1. Cs2BaCd2Te4 (C2/m): HSE12 calculated band gap 2.5 eV
2. In4Se5S3 (Cm): r2SCAN+D3(BJ) E_form -0.6 eV atom⁻¹
3. InGaAl4Sb6 (Pm), Pb dopant on an In site, 1 out of 4: r²SCAN calculated max. energy gap near EF 0.566 eV, calculated HOMO-LUMO gap 0.000 eV
4. SrMgPd2 (R-3m): GGA-PBEsol elastic modulus C13 23.34 GPa, elastic modulus C33 68.11 GPa, elastic modulus C44 19.21 GPa, Poisson's ratio (Voigt–Reuss–Hill average) 0.270, polycrystalline longitudinal sound velocity 3.712 km/s, shear sound speed (polycrystalline) 2.084 km/s
5. Cs2AuP (Cmcm): PET-OMat-S+D3(BJ) (machine-learned potential) bulk modulus B 18 GPa
6. β-BeO, Se dopant on a Be site, 12.5% Se doping: HSE calculated max. energy gap near EF 2.723 eV, calculated HOMO-LUMO gap 2.723 eV [measured: undoped BeO (wurtzite, P63mc): band gap 10.6 eV]
7. Zr3NbPd2, (110) film, roughly 10 Å in thickness, a {110} face of the cubic parent, outermost palladium substituted with nickel: HISS electronic DOS in a window of about ±0.2 eV centered on the Fermi energy 0.842 states/eV per atom
8. Fe9Al15O32 (C2/m), N substituting for O (site 11 of 12), 1 in 32: rMS-RPBEl (remark: not the ground state) electronic DOS in a window of about ±0.4 eV centered on the Fermi energy 0.219 states/eV per atom, spin polarisation of the electronic states near the Fermi level -99.11 %, net μ_spin per cell 38 Bohr magnetons, maximum atom-resolved spin moment 3.826 Bohr magnetons
9. La2AsSe (P4/mmm), (110) facet, d_slab = 6.1 Å: HSE workfunction 2.7 eV
10. HgCrF6 (R-3), Cd substituting for Hg, 1 in 4: revPBE0 calculated HOMO-LUMO gap 3.628 eV, net μ_spin per cell 8 Bohr magnetons, maximum atom-resolved spin moment 1.939 Bohr magnetons
11. BaO (P63/mmc), (10-10) surface, 3.9 Å film: vdW-DF2 ionization potential (IP) 3.4 eV [measured: BaO (Fm-3m): ionisation energy 5 eV (photoemission threshold)]
12. K2Hf2BrCl5 (Amm2): GGA-PBEsol cell volume per atom 26 A^3/atom
13. AgInSn (F-43m), (110) facet, d_slab = 11.7 Å: GAM workfunction 4.0 eV
14. TiSn4Se10 (C2/m): HSE06+D3 calculated Eg (direct) 1.289 eV
15. HfV3Al2C2 (P3m1): SCAN+rVV10 electronic DOS in a window of about ±0.4 eV centered on the Fermi energy 0.501 states/eV per atom
16. Sn2S3Se (Cm), As dopant on a S site (site 3 of 3), 8.33% As doping: rev-vdW-DF2 (remark: doubtful) net μ_spin per cell 0.222 Bohr magnetons, maximum atom-resolved spin moment 0.038 Bohr magnetons
17. Y6Zn5Sn (Immm), Sc dopant on an Y site (next to 1 Sn, 6 Y and 7 Zn), 8.33% Sc doping: GGA-PBEsol electronic DOS in a window of about ±0.4 eV centered on the Fermi energy 0.763 states/eV per atom
18. Mg8ScPt6 (R-3), (11-20) facet, d_slab = 7.7 Å: r²SCAN mean NN distance 2.613 Å, z_max − z_min of the slab's atomic positions 6.255 Å, minimum interatomic distance 2.533 Å
19. InGa4P4Sb (Imm2), (100) facet, d_slab = 4.0 Å: WC ionization potential (IP) 5.4 eV
20. PtTiNb2S8 (P3m1): HSE06+D3(BJ) electronic DOS in a window of about ±0.4 eV centered on the Fermi energy 0.267 states/eV per atom
21. VTe5 (Cmcm), sheet, number of layers: 1: r2SCAN+D3(BJ) (remark: doubtful) spin polarisation of the electronic states near the Fermi level 52.04 %
22. InBiS2 (C2/m), (010) facet, d_slab = 7.4 Å: DFT-LDA ionization potential (IP) 4.8 eV
23. Mg2NbRh4In (P4/mmm): PBEsol+DMFT largest paramagnetic-state d-shell local moment at long times 0.069 Bohr magnetons, largest instantaneous d-shell magnetic moment 1.696 Bohr magnetons
24. YP5 (P2_1/m): HSE12s calculated Eg (direct) 1.305 eV